Computed values

barium antimonate (BaSb$_2$O$_6$) (P$\bar{3}$1m, no. 162); r²SCAN; low-frequency dielectric constant 9.3
Mo3 P2 V3 (I222, no. 23); r²SCAN; calculated band gap 0.00 eV
As2 Ba1 Ir2 (I4/mmm, no. 139); r²SCAN+rVV10; formation energy from the elements -0.75 eV/atom
BaSrO2 (Pmmn); r²SCAN; lightest principal electron mass 0.40 m_0; heaviest principal electron mass 0.90 m_0; m*$_{DOS}$,e 0.68 m_0; energy separation to the next conduction band at the CBM 1.43 eV; minimum energy separation to the next conduction band for states near the CBM 0.00 eV; energy separation between the CBM and the opposite-spin conduction band edge 0.00 eV
As2 Cd2 Na4 O1 (I4/mmm, no. 139); a calculation of effective masses (r²SCAN on HSE06's structure, without spin-orbit coupling); average effective mass of holes 0.52 m_0; m*$_{DOS}$,e 0.10 m_0; lightest principal electron mass 0.10 m_0; heaviest principal electron mass 0.13 m_0; energy separation to the next conduction band at the CBM 0.87 eV; density of states effective mass of holes m$_{dh}$ 2.64 m_0
Al2 C1 N2 Si1 (Imm2, no. 44); r²SCAN, averaged at 300 K; average effective mass of holes 0.73 m_0
Ga1 In1 S3 (R3m, no. 160); r²SCAN+rVV10; m*$_{DOS}$,e 0.21 m_0; lightest principal electron mass 0.18 m_0; heaviest principal electron mass 0.33 m_0; energy separation to the next conduction band at the CBM 2.18 eV; density of states effective mass of holes m$_{dh}$ 7.31 m_0; lowest hole effective mass in any crystal direction 1.15 m_0
Cs2SrPbF6 (R-3); a learned potential, harmonic, on a structure that the potential relaxed and DFT didn't; lowest zone-center optical phonon frequency (MLIP, imaginary shown as negative) -24 cm⁻¹; highest zone-centre mode wavenumber from an ML force field neglecting LO/TO splitting 432 cm⁻¹; lowest vibrational wavenumber among modes that double the unit cell (machine-learned force field, negative when imaginary) -30 cm⁻¹; largest imaginary phonon frequency from a machine-learning potential (given as negative, 0 if none) -30 cm⁻¹; upper limit of the phonon spectrum predicted by an ML potential 432 cm⁻¹
orthorhombic germanium monosulfide (Pnma, no. 62); r²SCAN+D4; formation energy from the elements -0.28 eV/atom [observed: formation enthalpy -69 kJ/mol (orthorhombic)]
Ba1 Pd1 Sb3 (Pm$\bar{3}$m, no. 221), wavelength: 532, thickness: 10; PBEsol; chroma C* 17; fraction of incident solar radiation absorbed by a flat surface 33 %; visible light transmittance of a film 10 nm thick 41 %; width of the hyperbolic energy window 0.00 eV; polarization contrast in reflectance at 532 nm 0 points
Ca1 In2 Sn1 (I4/mmm, no. 139); r²SCAN; volume per atom 26.2 Å³ per atom
LiZn2BS4 (Pmn21); r²SCAN; net magnetization 0.00 μ_B/atom
tetragonal CsAuCl3 perovskite (I4/mmm), gap: HSE06, wavelength: 589, thickness: 30; r²SCAN; calculated Kane energy parameter of the lowest vertical band-to-band transition 2.83 eV
I1 Os1 Th1 (P$\bar{3}$m1, no. 164); r²SCAN; calculated band gap 0.00 eV
K2Ca(CO3)2 (R-3m); r²SCAN; volume per atom 13.7 Å³ per atom [observed: volume 13.76 Å³/atom (diffraction)]
Mn3 Pt1 (I4/mmm, no. 139); r²SCAN; net magnetization 0.00 μ_B/atom